{"formula": "InCuO2", "sg": "R3m", "experiment": "InCuO2 (R-3m): volume 13.60 Å³/atom (diffraction)", "xc": "MACE-MPA-0 (machine-learned potential)", "mean atomic volume [Å³ per atom]": 14}
{"formula": "MoW2Ge2Si4", "sg": "Cm", "case": "[010] axis strained uniaxially by -3%", "xc": "PBEsol", "mean atomic volume [Å³ per atom]": 14}